Simulation summary

In6S2Se2Te5 (C2/m) / DFT (r2SCAN) / computed energy gap: 0.00 eV
hexagonal beryllium nitride / DFT (r2SCAN) / computed energy gap: 4.04 eV [observed: Be3N2 (Ia-3): band gap = 3.8 eV (film, ellipsometry)]
In4TeSeS2 (Cm) / HSE06+D3(BJ) / computed energy gap: 1.25 eV
RbBa2TlI6 (R3) / TASK / computed energy gap: 5.83 eV